Q: What does r²SCAN give for Ga3InN3As [P3m1]?
A: The density is 6.055 g/cm³, the mean distance to the nearest neighbour is 2.037 Å, the lattice constant a is 3.142 Å, the lattice constant c is 14.14 Å and the mean distance from the In site to its first shell of neighbours is 2.211 Å.

Task: estimate the r²SCAN+D4 result for LiSi [P3m1].
Answer: volume 17.5 Å³ per atom
Experiment gives LiSi (I41/a) a volume of 15.70 Å³/atom (293 K, diffraction).

Task: estimate the PET-OMat-S (machine-learned potential) result for Rh5Sb3 [Cmmm] (remark: without LO-TO splitting).
Answer: top optical phonon 232 cm⁻¹

Q: What does GW (G0W0@PBEsol) give for HPbSI [C2/m]?
A: The calculated band gap is 2.56 eV.